r2SCAN+rVV10 gives Co2CuAl3 [P4/mmm] (+1.5% biaxial strain in the (100) plane) a density of states within about 0.2 eV of the Fermi level of 0.383 states/eV per atom, an energy relative to the unstrained cell of 4.780 meV/atom and a mean in-plane stress, positive in tension of 4.330 GPa.

DFT (PBEsol) gives Cr2TiTe2Se2 [Cm] (-1.5% uniaxial strain along [100], other dimensions held) a density of states within about 0.2 eV of the Fermi level of 0.615 states/eV per atom, a spin polarisation near the Fermi level of 35.20 %, a largest spin moment on one atom of 3.134 μB, an energy relative to the unstrained cell of 1.645 meV/atom and a uniaxial stress, positive in tension of -1.644 GPa.

DFT (PBEsol) gives Y2AuCu [Pmc21] (on the lattice of La2AuCu) a density of states within about 0.2 eV of the Fermi level of 0.941 states/eV per atom.

r2SCAN meta-GGA predicts that rhombohedral Co3CuAl3 intermetallic [R3m] (+3% uniaxial strain along [0001]) has a density of states within about 0.2 eV of the Fermi level of 0.560 states/eV per atom, a spin polarisation near the Fermi level of -47.03 % and a largest spin moment on one atom of 2.004 μB.

r2SCAN+D3(BJ) predicts that monoclinic TiAsS4 [P2/m] has a density of states within about 0.2 eV of the Fermi level of 0.327 states/eV per atom.

r2SCAN+rVV10 predicts that Ta4IrCd3 [Pmmm] has a density of states within about 0.2 eV of the Fermi level of 0.472 states/eV per atom.

DFT (PBEsol) predicts that monoclinic BaCaMn4As4 (barium calcium manganese arsenide) [Pm] (+2% biaxial strain in the (001) plane) has a density of states within about 0.2 eV of the Fermi level of 0.731 states/eV per atom, a spin polarisation near the Fermi level of 4.08 %, a largest spin moment on one atom of 3.104 μB, an energy relative to the unstrained cell of 4.144 meV/atom and a mean in-plane stress, positive in tension of 1.607 GPa.

HSE12s predicts that tetragonal Ti5Ru3 intermetallic [P4/mmm] (+1.6% biaxial strain in the (100) plane) has a density of states within about 0.2 eV of the Fermi level of 0.577 states/eV per atom.

SCAN+rVV10 predicts that NbMoSi3C5 [R3m] has a density of states within about 0.2 eV of the Fermi level of 0.373 states/eV per atom.

r2SCAN meta-GGA predicts that tetragonal La2CuAu3Sn4 intermetallic [P-4m2] (-1.6% biaxial strain in the (110) plane) has a density of states within about 0.2 eV of the Fermi level of 0.363 states/eV per atom, an energy relative to the unstrained cell of 5.531 meV/atom and a mean in-plane stress, positive in tension of -2.193 GPa.

AM05 predicts that MoSiC2 [P-4m2] (at 5 GPa) has a density of states within about 0.2 eV of the Fermi level of 0.662 states/eV per atom and a mean Fermi velocity of 3.987 10⁵ m/s.

DFT-LDA predicts that WRu2Ni3Al4 [P4mm] has a density of states within about 0.2 eV of the Fermi level of 0.613 states/eV per atom.

r2SCAN meta-GGA predicts that cubic Cu3BiSe4 (copper bismuth selenide) [P-43m] has a density of states within about 0.2 eV of the Fermi level of 0.589 states/eV per atom.

DFT (PBEsol) predicts that monoclinic ScHf2VC4 (scandium hafnium vanadium carbide) [P2/m] (on the lattice of ScHf2TaC4) has a density of states within about 0.2 eV of the Fermi level of 0.207 states/eV per atom.

r2SCAN meta-GGA predicts that FeCo2Ga [Fm-3m] (at 3 GPa) has a density of states within about 0.2 eV of the Fermi level of 0.354 states/eV per atom, a mean Fermi velocity of 5.309 10⁵ m/s, a spin polarisation near the Fermi level of 3.55 % and a largest spin moment on one atom of 2.902 μB.

v2-sregTM predicts that tetragonal PbCdSTe [I-4m2] has a density of states within about 0.2 eV of the Fermi level of 0.056 states/eV per atom.

DFT-LDA predicts that TiMoInC [P63mc] has a density of states within about 0.2 eV of the Fermi level of 0.423 states/eV per atom.

HSE12s predicts that hexagonal Mn3Sn intermetallic [P63/mmc] (at 4 GPa) has a density of states within about 0.2 eV of the Fermi level of 0.457 states/eV per atom, a spin polarisation near the Fermi level of -49.27 % and a largest spin moment on one atom of 3.848 μB. Measurements on Mn3Sn (P63/mmc) at ambient pressure find an ordered moment of 3 μB (for Mn, by neutron diffraction).

TM gives rhombohedral Ba2SrRuS6 (barium strontium ruthenium sulfide) [R-3] a density of states within about 0.2 eV of the Fermi level of 0.750 states/eV per atom, a spin polarisation near the Fermi level of -20.45 % and a largest spin moment on one atom of 1.570 μB.

optB86b-vdW gives trigonal Co3Pt2Ni intermetallic [P3m1] a density of states within about 0.2 eV of the Fermi level of 1.070 states/eV per atom, a spin polarisation near the Fermi level of -66.32 % and a largest spin moment on one atom of 1.876 μB.

DFT-LDA gives tetragonal CdPd5AlGa intermetallic [I4mm] a density of states within about 0.2 eV of the Fermi level of 0.354 states/eV per atom.

r2SCAN meta-GGA predicts that orthorhombic Sr2Cu3O5 (strontium copper oxide) [Cmmm] has a density of states within about 0.2 eV of the Fermi level of 0.312 states/eV per atom.

DFT-LDA gives rhombohedral Y4Zn3Ga intermetallic [R-3m] (+3.6% uniaxial strain along [1-100]) a density of states within about 0.2 eV of the Fermi level of 0.969 states/eV per atom.

DFT (PBEsol) predicts that tetragonal Cd5S2Se3 [I4/mmm] (-2.4% uniaxial strain along [001]) has a density of states within about 0.2 eV of the Fermi level of 0.255 states/eV per atom, an energy relative to the unstrained cell of 4.814 meV/atom and a uniaxial stress, positive in tension of -2.916 GPa.

DFT (PBEsol) predicts that cubic Pd6Cu2B (palladium copper boride) [Fm-3m] has a density of states within about 0.2 eV of the Fermi level of 0.657 states/eV per atom.

HSE06 hybrid DFT gives tetragonal MnPt3Ni4 intermetallic [P4/mmm] (+1% biaxial strain in the (001) plane) (remark: not the ground state) a density of states within about 0.2 eV of the Fermi level of 0.384 states/eV per atom, a spin polarisation near the Fermi level of -44.43 % and a largest spin moment on one atom of 3.914 μB.

vdW-DF3-opt2 predicts that Ba2AuCuAs2 [P-6m2] (at 8 GPa) has a density of states within about 0.2 eV of the Fermi level of 0.103 states/eV per atom.

r2SCAN+D3(BJ) gives trigonal HfTaSnTe6 (hafnium tantalum tin telluride) [P3m1] a density of states within about 0.2 eV of the Fermi level of 0.418 states/eV per atom.

DFT (PBEsol) predicts that Ni2Fe [P2/m] has a density of states within about 0.2 eV of the Fermi level of 0.925 states/eV per atom, a spin polarisation near the Fermi level of -63.18 % and a largest spin moment on one atom of 2.595 μB.

DFT (PBEsol) predicts that tetragonal V3B2 (vanadium boride) [P4/mbm] has a density of states within about 0.2 eV of the Fermi level of 0.376 states/eV per atom.

DFT (PBEsol) gives cubic Co7In intermetallic [Fm-3m] (remark: doubtful) a density of states within about 0.2 eV of the Fermi level of 1.577 states/eV per atom.

HSE06 hybrid DFT predicts that orthorhombic TaNbW6 intermetallic [Cmmm] (remark: doubtful) has a density of states within about 0.2 eV of the Fermi level of 0.318 states/eV per atom.